Simulation summary

| Formula | Symmetry | System | Functional | Remark | Result | lab value |
|---|---|---|---|---|---|---|
| tetragonal HfTa2MoC4 (hafnium tantalum molybdenum carbide) | I-4m2 | point defect Sn_Ta (site 1 of 2), 25% Sn doping | EV93 | - | density of states within about 0.4 eV of the Fermi level 0.317 states/eV per atom | - |
| monoclinic Ba2Pt2Au2BiAsSb2 | Pm | - | PBEsol | - | reflectance at 589 nm 46.38 %; refractive index at 589 nm 2.957; extinction coefficient at 589 nm 2.530; refractive index at 193 nm 1.508; extinction coefficient at 193 nm 2.000 | - |
| AgSb3 | R-3m | - | r²SCAN+D3(BJ) | - | density of states within about 0.2 eV of the Fermi level 0.497 states/eV per atom; mean Fermi velocity 10.05 10⁵ m/s | - |
| orthorhombic ordered Cs0.5Li0.5AgBr2 | I222 | - | EV93 | - | mean electron mass 0.53 m_e | - |
| rhombohedral LaYSbBi | R3m | point defect Se_Sb, 1-in-7 replacement | N12 | doubtful: it includes the strain energy of another functional's geometry | substitution energy -1.55 eV | - |
| rhombohedral SrMgAuAg intermetallic | R3m | (11-20) slab, 14.0 Å slab | HSE06 | doubtful: it includes the strain energy of another functional's geometry | surface energy 0.72 J/m2 | - |
| orthorhombic HfTi2C (hafnium titanium carbide) | Cmmm | (100) slab, 11.4 Å slab | BLYP | - | density of states within about 0.2 eV of the Fermi level 1.031 states/eV per atom | - |
| Ir5RhCo10 | C222 | - | r²SCAN | - | mean distance from Ir to its 12 nearest neighbours 2.608 Å | - |
| CaPb2Br6 (calcium lead bromide) | - | point defect S_Br (next to 3 Pb) in a sheet, 1-in-18 replacement | PBEsol | - | net spin moment of the cell 1 μB; largest spin moment on one atom 0.324 μB | - |
| cubic AlP | - | - | r²SCAN | - | calculated widest gap near the Fermi level 1.925 eV; calculated gap between filled and empty levels 1.925 eV | band gap 2.45 eV (zincblende, 298 K, indirect) |
| trigonal Pd3V2S8 (palladium vanadium sulfide) | P-3m1 | - | vdW-DF | - | hole mass (harmonic mean over directions) 1.279 m_e | - |
| Ta4ZnGaC2 | P-6m2 | - | r²SCAN | - | volume 14.2 Å³/atom | - |
| orthorhombic YIrZn intermetallic | Cmcm | (100) slab, 6.2 Å slab | r²SCAN+SOC | - | density of states within about 0.2 eV of the Fermi level 0.459 states/eV per atom | - |
| triclinic IrTe2 | P-1 | point defect As_Te (site 3 of 5), 1-in-30 replacement | TM | - | density of states within about 0.4 eV of the Fermi level 0.438 states/eV per atom | - |
| tetragonal Rb2MoBr5I | I4mm | neutral point defect I_Br (5-fold site), 36-atom supercell | r²SCAN | - | mean outward shift of the defect site's first shell of neighbours 0.057 Å; largest shift of a host atom 0.100 Å | - |
| Ba2Cu3Se2O2 | I4/mmm | - | r²SCAN | - | elastic constant C33 88.48 GPa; elastic constant C44 34.42 GPa; Poisson's ratio (Hill average) 0.271; longitudinal speed of sound in a polycrystal 4.249 km/s; transverse speed of sound in a polycrystal 2.382 km/s; elastic Debye temperature 298.5 K | - |
| monoclinic ordered Cs1.5Rb0.5AgP0.5As0.5 | Pm | - | r²SCAN | doubtful | mean electron mass 0.45 m_e | - |
| rhombohedral MgLaPt4Al2 intermetallic | R-3m | (11-20) slab, 8.6 Å slab | r²SCAN | - | surface energy 1.39 J/m2 | - |
| BaScAu | P4/nmm | (100) surface, 14.5 Å film | r²SCAN+D3(BJ)-ATM | - | work function 2.48 eV | - |
| Ni4Cu3Zn | I4/mmm | (100) surface, 9.9 Å film | HISS | doubtful: it includes the strain energy of another functional's geometry | surface energy 1.77 J/m2 | - |
| Cs2ThI6 (cesium thorium iodide) | - | (111) slab, slab thickness of about 14 Å, indexed in the ordered cell, I atoms nearest the surface replaced with Br | HSE12 | - | ionization energy 6.56 eV | - |
| Sc4Ru3Si | P4/mmm | (110) surface, 6.9 Å film | r²SCAN | - | density of states within about 0.2 eV of the Fermi level 0.768 states/eV per atom | - |
| InGaNAs | Cm | (010) surface, 7.4 Å film | rev-vdW-DF2 | - | electron affinity 4.52 eV | - |
| Sr3Ti2RuO9 | P-3m1 | Rb substituting for Sr (site 2 of 2), 1 in 6 | PBEsol+DMFT | - | largest lasting moment of a d shell in the paramagnet 2.360 μB; largest instantaneous moment of a d shell 2.673 μB | - |
| OsAl intermetallic | - | (110) slab, about 11 Å thick, with ruthenium in place of the outermost osmium | WC | - | density of states within about 0.2 eV of the Fermi level 0.889 states/eV per atom | - |
| tetragonal SrMgPdSi2 (strontium magnesium palladium silicide) | I-4m2 | - | r²SCAN | - | density of states within about 0.4 eV of the Fermi level 0.326 states/eV per atom | - |
| orthorhombic NaH3Si2O6 | Fdd2 | - | MACE-MPA-0 (machine-learned potential) | - | volume 11.3 Å³/atom | volume 10.89 Å³/atom (diffraction) |
| trigonal Ta2VO6 (tantalum vanadium oxide) | P-31m | (11-20) slab, 7.7 Å slab | LDA+U | doubtful: it includes the strain energy of another functional's geometry | surface energy 1.87 J/m2 | - |
| tetragonal ordered Hf0.6Ti0.4N(001) surface | I4/mmm | 11.0 Å slab | HSE06 | - | calculated band gap 0.00 eV | - |
| orthorhombic La4RuIr intermetallic | Cmmm | - | MACE-MPA-0 (machine-learned potential) | - | energy of formation -0.44 eV/atom | - |
| PbFCl-type HoSF(100) surface | - | 3.7 Å slab | HSE06 | - | net moment 1.33 μB/atom | - |
| monoclinic InGeTe3(010) surface | P21/m | 6.4 Å slab | r²SCAN | - | calculated band gap 0.00 eV | - |